Simulation summary

Calculations on Hf2ZrS6 [P-31m] with LDA (remark: doubtful: it includes the strain energy of another functional's geometry) yield a formation energy of -1.70 eV atom⁻¹.

Calculations on LaS [Immm] with SCAN yield a DOS near E<sub>F</sub> (about ±0.4 eV) of 0.493 states/eV per atom.

Calculations on Zr<sub>2</sub>O<sub>2</sub>TeS [P2<sub>1</sub>] with MACE-MPA-0 (machine-learned potential) yield an aggregate shear-wave velocity V<sub>S</sub> of 2.297 km s⁻¹ and a θ<sub>D</sub> from elastic constants of 300.7 K.

With PBEsol, we obtain for WMoSi<sub>4</sub> [Cmmm] a formation energy of -0.52 eV atom⁻¹.

With LDA, we obtain for the (101) face of Pb<sub>2</sub>Pd [I4/mcm] (8.9 Å thick layer) a DOS near E<sub>F</sub> (about ±0.2 eV) of 0.552 states/eV per atom.

Calculations on Zr substituting for Hf in Hf3NbN4 [Pm-3m] (16.7% Zr) with AM05 yield a DOS near E<sub>F</sub> (about ±0.4 eV) of 0.387 states/eV per atom.

With r2SCAN, we obtain for LiIn2Ag [P4/mmm] a DOS near E<sub>F</sub> (about ±0.4 eV) of 0.317 states/eV per atom and an energy relative to the composition-weighted average of LiAg<sub>3</sub> and LiIn<sub>3</sub> in their Pm-3m forms of -19.28 meV/atom.

Calculations on Si<sub>5</sub>C [Imm2] with MEAM (force field) yield a mean atomic volume of 16.8 Å³/atom.

Calculations on the (101) face of Cu<sub>2</sub>BaAs<sub>2</sub> [I4/mmm] (11.8 Å thick layer) with PBEsol yield a workfunction of 4.44 eV.

With HSE06@PBE, we obtain for the (110) face of zinc oxide [F-43m] (8.2 Å thick layer) a theoretical electronic band gap of 2.81 eV. When bulk ZnO (zinc blende, F-43m) is measured, the band gap is 3.27 eV.

With r2SCAN, we obtain for substitutional N on the C site (NC) (site 2 of 6) in NbSiC<sub>2</sub> [P3m1] (substitution level 1/18) a DOS near E<sub>F</sub> (about ±0.4 eV) of 0.363 states/eV per atom.

With r2SCAN+rVV10, we obtain for InAlS<sub>3</sub> [R3c] a formation energy of -1.04 eV atom⁻¹.

Calculations on a neutral Li interstitial defect (Li<sub>i</sub>) in Ag<sub>2</sub>Ba<sub>2</sub>CS [P-6m2] (24-atom simulation cell, with respect to the elemental phases) with PBEsol yield an E<sub>form</sub> of 1.42 eV.

Calculations on a (001)-oriented slab of InSc<sub>2</sub>N<sub>3</sub> (≈10-Å-thick layer, film plane {110} in the underlying cubic frame, outermost Sc exchanged for Ga) with PBEsol yield a mean NN distance of 2.104 Å, a vertical height h between the lowest and highest atoms of 7.771 Å and a nearest-neighbour distance from a substitution site to the rest of the slab of 2.049 Å.

With PET-OMat-S+D3(BJ) (machine-learned potential), we obtain for substitutional Sb on the Se site (SbSe) in SnTiS<sub>3</sub>Se [P3m1] (substitution level 1/4) an energy of substitution of 1.78 eV.

With SevenNet-0 (machine-learned potential), we obtain for ilmenite cadmium metastannate a bulk elastic modulus of 133 GPa. When CdSnO3 (phase not stated) is measured, the bulk modulus is 185 GPa.

Calculations on substitutional Mo on the Nb site (MoNb) in NbTaLi<sub>2</sub>O<sub>6</sub> [R-3] (substitution level 1/4) with PBE (remark: doubtful) yield an energy of substitution of 3.10 eV.

With PET-OMAD-S (machine-learned potential), we obtain for Sn<sub>4</sub>Au<sub>4</sub>Sc<sub>3</sub>Lu [P-43m] a formation energy of -0.82 eV atom⁻¹.

Calculations on vacancy-ordered double perovskite Rb2PtBr6 [Fm-3m] with PBE yield an a-axis lattice constant of 10.75 Å. In the lab, it shows a = 10.41 Å (K2PtCl6 type, cubic, X-ray powder diffraction).

With PBEsol, we obtain for Hf2SiGeO8 [Fmm2] (remark: doubtful: the cell and its end members may not have kept one structure) an energy relative to the composition-weighted average of HfSiO<sub>4</sub> and HfGeO<sub>4</sub> in their Fmmm forms of -1.042 meV/atom.

Calculations on Si<sub>3</sub>Ge [P3m1] with PBE yield a theoretical electronic band gap of 0.43 eV.

Calculations on the (110) face of Hg<sub>2</sub>Mg [I4/mmm] (5.5 Å thick layer) with PBE yield a theoretical electronic band gap of 0.00 eV. In experiments on bulk Hg2Mg (tI6 (MoSi2), I4/mmm), the band gap is 0 eV (a metal, no gap).

Calculations on CdI2-type magnesium iodide with HSEsol yield a theoretical maximum bandgap in the neighbourhood of the Fermi energy of 4.406 eV and a theoretical E<sub>LUMO</sub> − E<sub>HOMO</sub> of 4.406 eV.

With LDA, we obtain for substitutional Sb on the Ge site (SbGe) in GeSi<sub>7</sub> [R3] (substitution level 1/4) (remark: doubtful) a DOS near E<sub>F</sub> (about ±0.4 eV) of 0.186 states/eV per atom.

With SevenNet-l3i5 (machine-learned potential), we obtain for AlGa<sub>2</sub>In<sub>2</sub>As<sub>2</sub>P<sub>3</sub> [Cm] a bulk elastic modulus of 61 GPa.

With PBE, we obtain for the (10-10) surface of PtTe2 [P-3m1] (10.5 Å film) a workfunction of 4.41 eV. As measured, PtTe2 (1T, P-3m1) has a work function of 4.65 eV (single crystal, (001) face, ultraviolet photoelectron spectroscopy).

Calculations on the (110) face of chalcopyrite copper gallium sulfide [I-42d] (7.5 Å thick layer) with r2SCAN yield a specific surface energy of 0.55 J/m².

With PBEsol, we obtain for Hg<sub>3</sub>Ag<sub>3</sub>ScZr [Pm] a DOS near E<sub>F</sub> (about ±0.4 eV) of 0.611 states/eV per atom and an energy relative to the composition-weighted average of ZrScHg<sub>6</sub> and ZrScAg<sub>6</sub> in their P-6m2 forms of -32.92 meV/atom.

With PET-OMat-S (machine-learned potential), we obtain for substitutional Ti on the Sc site (TiSc) in InSc<sub>4</sub>N<sub>5</sub> [I4/m] (substitution level 1/12) an energy of substitution of 0.74 eV.

Calculations on the (11-20) surface of CoNiAs2 [P-3m1] (7.2 Å film) with optB86b-vdW yield a workfunction of 5.13 eV.

Calculations on a neutral Te-on-Se antisite (TeSe) (site 2 of 3) in Nb<sub>2</sub>Se<sub>3</sub>Te [P3m1] (referenced to the elemental phases, 24 atoms per supercell, biaxial ε<sub>∥</sub> = +1% in (0001)) with PBE+D3(BJ) yield an E<sub>form</sub> of 0.57 eV.

Calculations on the (100) surface of Bi2Se3 [Pnma] (11.7 Å film) with HSE06@PBE yield an E<sub>vac</sub> − E<sub>CBM</sub> of 4.10 eV.